Calculated properties

EAM (force field) run on fcc Ni finished: V/N = 10.9 Å^3/atom [lab value: volume 10.94 Å³/atom (diffraction)]
DFT (PBE) run on delta-AuSn, (10-10) slab, 11.5 Å film finished: work function Φ = 4.28 eV
PW91 run on cubic Ti₄Cu₂O (space group #216) (remark: doubtful: it includes the strain energy of another functional's geometry) finished: heat of formation = -0.78 eV atom⁻¹
DFT (r2SCAN) run on TaVO4 (space group Cmmm) finished: D(E) averaged from about 0.4 eV below to about 0.4 eV above EF = 0.365 states/eV per atom, near-EF spin polarization = 93.44 %, largest on-site spin moment = 1.479 Bohr magnetons
PET-OMat-S (machine-learned potential) run on tetragonal EuAl₄ (space group #139) finished: V/N = 21.3 Å^3/atom
DFT (PBEsol) run on tetragonal Sn₃Si (space group #115) finished: V/N = 30.9 Å^3/atom
DFT (PBEsol) run on SiSn (space group P3m1), Mg substituting for Si (site 1 of 6), 5.56% Mg finished: D(E) averaged from about 0.4 eV below to about 0.4 eV above EF = 0.240 states/eV per atom
PBE+D3(BJ) run on hcp Tl, substitutional tin impurity (Sn_Tl), 1 in 36 finished: D(E) averaged from about 0.4 eV below to about 0.4 eV above EF = 0.414 states/eV per atom
vdW-DF-cx run on VMoO5 (space group P4/n) (remark: doubtful: it includes the strain energy of another functional's geometry) finished: heat of formation = -2.27 eV atom⁻¹
PET-OMat-S (machine-learned potential) run on B1 PbTe finished: V/N = 35.5 Å^3/atom [lab value: volume 33.61 Å³/atom (298 K, diffraction)]
PBEsol+D3(BJ) run on rhombohedral HgZn₄S₅ (space group #160), (11-20) slab, 7.7 Å film finished: ionization potential = 6.02 eV
DFT (PBE) run on orthorhombic InGaPAs (space group #31), (100) slab, 6.2 Å film finished: electron affinity χ = 4.54 eV
DFT (r2SCAN) run on trigonal Ta₂VC₃ (space group #164) finished: lattice constant a = 3.108 Å, c = 7.511 Å
DFT (PBE) run on orthorhombic HfZrO₄ (space group #59), (010) slab, 7.2 Å film finished: mean nearest-neighbor separation = 2.023 Å, z_max − z_min of the slab's atomic positions = 5.735 Å, shortest interatomic distance = 2.006 Å
DFT (r2SCAN) run on TiTaNb2N4 (space group P3m1), Bi substituting for Ta, 1 in 4 finished: lattice constant a = 2.989 Å, c = 11.03 Å, average of the 6 shortest interatomic distances from the doping site = 2.394 Å, volumetric strain based on volume per atom = 3.010 %
r2SCAN+D3(BJ) run on monoclinic HfSnTeS₃ (space group #6) finished: average distance from S to its 3 nearest neighbors = 2.571 Å, average distance from Te to its 3 nearest neighbors = 2.918 Å